First-principles data

| compound | space group | case | theory | remark | result | measured |
|---|---|---|---|---|---|---|
| Mo<sub>3</sub>Sb<sub>7</sub> | Im-3m | - | PBE | - | mean atomic volume 22.6 Å3/atom | - |
| GeSi | Ama2 | - | PET-MAD-S 1.6 (machine-learned potential) | - | mean atomic volume 21.4 Å3/atom | - |
| AlO<sub>2</sub>Rb | Fd-3m | (001) plane strained biaxially by +2.4% | GW (G₀W₀@PBE) | - | calculated band-gap energy 5.55 eV | - |
| C<sub>2</sub>Cs<sub>2</sub>Pt | P-3m1 | - | GW (G₀W₀@PBE) | - | calculated band-gap energy 1.74 eV | - |
| KLaHf2O6 | P4/mmm | - | PBEsol+D3(BJ)-ATM | - | C33 383.4 GPa; C44 74.56 GPa; Voigt-Reuss-Hill Poisson ratio ν<sub>VRH</sub> 0.273; longitudinal sound velocity v<sub>l</sub> (polycrystalline) 6.311 km s⁻¹; polycrystalline shear wave velocity 3.526 km s⁻¹; Θ<sub>D</sub> (elastic) 490.9 K | - |
| O<sub>2</sub>Si | Ima2 | (001) plane strained biaxially by +0.5% | revPBE+D3 | doubtful: it relaxed to a cell whose proportions differ from the given one's by over 8% | mean atomic volume 16.9 Å3/atom | unstrained O2Si (P3121): volume 12.56 Å³/atom (diffraction) |
| O<sub>4</sub>SiTi | R3m | - | SevenNet-0 (machine-learned potential) | - | mean atomic volume 20.6 Å3/atom | - |
| AsNb<sub>2</sub>P<sub>3</sub>Ta<sub>2</sub> | C2 | - | PET-MAD-S 1.6 (machine-learned potential) | - | bulk modulus 168 GPa | - |
| Hf<sub>3</sub>P<sub>2</sub>S<sub>3</sub> | P-62m | [11-20] axis strained by +3.6%, remaining dimensions unchanged | PBEsol | - | mean nearest-neighbour (NN) spacing 2.555 angstrom; min. P–1NN distance 2.781 angstrom; longest center-to-vertex distance in the P coordination polyhedron 2.831 angstrom | - |
| Al<sub>3</sub>O<sub>6</sub>Sc | Cm | - | r2SCAN | doubtful | electron effective mass 1.47 mₑ | - |
| Co<sub>2</sub>HfPdSi<sub>4</sub> | Pm | - | PBE | - | min. Si–1NN distance 2.279 angstrom; longest center-to-vertex distance in the Si coordination polyhedron 2.991 angstrom | - |
| TiV<sub>2</sub> | Fd-3m | - | optB88-vdW | - | near-Fermi-level density of states (DOS, window half-width ≈ 0.2 eV) 2.546 states/eV per atom | - |
| ScSbSe2Te | - | sheet, +2% biaxial strain in its plane | PBEsol | - | calculated band-gap energy 0.66 eV | - |
| Hf<sub>3</sub>MoSi<sub>4</sub> | Pm | - | PBE | - | ⟨d<sub>NN</sub>⟩ (Hf site, 7-fold coordination) 2.732 angstrom | - |
| C<sub>3</sub>Nb<sub>4</sub>Ta<sub>2</sub> | C2/m | C2/m-ordered, unlike-pair fraction 50% | PBE | - | ΔE<sub>f</sub> -0.58 eV/atom | - |
| Al<sub>9</sub>Ta<sub>2</sub>Ti | Fmmm | (001) plane strained biaxially by +1% | PET-OMat-S (machine-learned potential) | - | lowest zone-center optical phonon frequency (negative if imaginary) 81.26 cm-1 | - |
| N<sub>2</sub>SiZn | P-6m2 | - | LDA | - | ΔE<sub>f</sub> -0.12 eV/atom | - |
| rock-salt GaN | - | - | PET-MAD-S 1.6+D3(BJ) (machine-learned potential) | - | ΔE<sub>f</sub> -0.29 eV/atom | GaN (P63mc): formation enthalpy -37.7 kcal/mol (N2 equilibrium pressure) |
| Zn5Se4Te | I-4m2 | - | LDA | - | ΔE<sub>f</sub> -0.62 eV/atom | - |
| BiKO<sub>6</sub>Pb<sub>2</sub> | I-42m | - | r2SCAN+rVV10 | doubtful | harmonic average of the effective mass of holes over crystal directions 2.514 mₑ | - |
| Al<sub>2</sub>N<sub>4</sub>ZnZr | Pm | - | RPBE | doubtful | harmonic average of the effective mass of holes over crystal directions 2.337 mₑ | - |
| CoRu | Cmmm | at a pressure of 6 GPa | vdW-DF-cx | - | near-Fermi-level density of states (DOS, window half-width ≈ 0.2 eV) 1.619 states/eV per atom; average Fermi velocity 3.261 10⁵ m/s; spin polarisation near the Fermi level -20.62 %; largest local spin magnetic moment μ<sub>spin</sub> 1.475 Bohr magnetons | - |
| C3Si2 | R3m | +1.5% biaxial strain in the (0001) plane | revPBE | - | electron effective mass 0.42 mₑ | - |
| AlCu<sub>2</sub>InO<sub>4</sub> | P-3m1 | (10-10) plane strained biaxially by +3% | HSE06 | - | calculated band-gap energy 1.84 eV | - |
| rock-salt PbTe | Fm-3m | +2.4% uniaxial strain along [001] | MACE-MPA-0 (machine-learned potential) | - | mean atomic volume 36.0 Å3/atom | unstrained PbTe (Fm-3m): volume 33.61 Å³/atom (298 K, diffraction) |
| Ta3NbTi2C6 | Pm | +2.25% biaxial strain in the (001) plane, other dimensions held | SevenNet-l3i5 (machine-learned potential) | - | energy relative to the unstrained structure 22.25 meV/atom; mean in-plane normal stress in the tension-positive convention 13.80 GPa | - |
| Li2In3Sn2Pb | Pmmm | +1.5% biaxial strain in the (001) plane | PBE | doubtful | energy relative to the unstrained structure 1.046 meV/atom | - |
| C<sub>6</sub>HfNbTa<sub>3</sub>Zr | Cm | - | LDA | - | calculated band-gap energy 0.00 eV | - |
| SSeSn | - | 2D form | HSE06 | doubtful | EA 5.28 eV | - |
| Cd<sub>2</sub>Pb<sub>2</sub>S<sub>3</sub>Se | P3m1 | - | PET-OMat-S (machine-learned potential) | - | ΔE<sub>f</sub> -0.50 eV/atom | - |
| GeHfO<sub>7</sub>Y<sub>2</sub> | Cm | - | r2SCAN | - | G<sub>VRH</sub> 41.44 GPa; Young's modulus E in the Hill approximation 111.1 GPa; Voigt-Reuss-Hill Poisson ratio ν<sub>VRH</sub> 0.340; longitudinal sound velocity v<sub>l</sub> (polycrystalline) 5.621 km s⁻¹; polycrystalline shear wave velocity 2.767 km s⁻¹ | - |
| AgRu<sub>2</sub>Ta | Fm-3m | - | SevenNet-l3i5 (machine-learned potential) | - | lowest zone-center optical phonon frequency (negative if imaginary) 68.94 cm-1 | - |